(100)-oriented WMo surface (space group Cmmm), 6.3 Å film | GGA-PBEsol | work function: 4.09 eV
FeRu (space group C2/m) | GGA-PBEsol (remark: doubtful) | energy of mixing from Ru and Fe in the P63/mmc structure: 65.07 meV/atom
(11-20)-oriented Mg2AsCl surface (space group R3m), 10.9 Å film | GGA-PBEsol | electron affinity: 3.81 eV
(110)-oriented SC16 GaAs surface, 4.9 Å film | HSE (remark: doubtful: the cells may differ in a second way, such as a distortion that only some of them made, so their differences needn't come from the stated change) | ionization energy: 5.26 eV; vs lab value: GaAs (F-43m): ionisation energy 5.49 eV ((110) face, photothreshold)
K2TaNbO6 (space group Fm-3m) | GGA-PBE | volume: 13.0 Å³/atom
(11-20)-oriented Cd2SSe surface (space group P3m1), 4.2 Å film | DFT-LDA | computed smallest direct gap: 2.270 eV
rhombohedral BaTiO3 (space group R3m) | GGA-PBE | volume: 13.5 Å³/atom; vs lab value: volume 12.84 Å³/atom (diffraction)
monoclinic AlGaO3 | LAK (remark: doubtful: it includes the strain energy of another functional's geometry) | formation energy: -2.76 eV/atom
(11-20)-oriented RuIr surface (space group P-6m2), 6.8 Å film | PW91 | work function: 4.43 eV
CeZrO2S2 (space group R3m), neutral missing cerium atom, 24-atom cell, from the pure elements | PBE+D3(BJ) | formation energy: 6.71 eV
CdZnO2 (space group P3m1), Cl substituting for O (next to 1 Cd and 3 Zn), 1 in 18 | PBE+D3(BJ) | computed gap between filled and empty levels: 0.000 eV
(111)-oriented Pt3Hg surface (space group Pm-3m), 6.9 Å film | optB88-vdW | work function: 5.10 eV
Cu2ZnSnS4 (space group I-4) | GGA-PBEsol | lattice constant a: 5.381 Å | lattice constant c: 10.75 Å; vs lab value: a = 5.434, c = 10.842 Å (kesterite, X-ray powder diffraction)
Ag3HgLi12 (space group Pm-3m) | PW91 | volume: 16.5 Å³/atom
Ga2TeSe (space group P-6m2) | PBEsol+D3 (remark: doubtful) | elastic constant C44: 16.54 GPa | Poisson's ratio (Hill average): 0.258
In4AlP3As2 (space group P1) | PBE+D3(BJ) | volume: 25.7 Å³/atom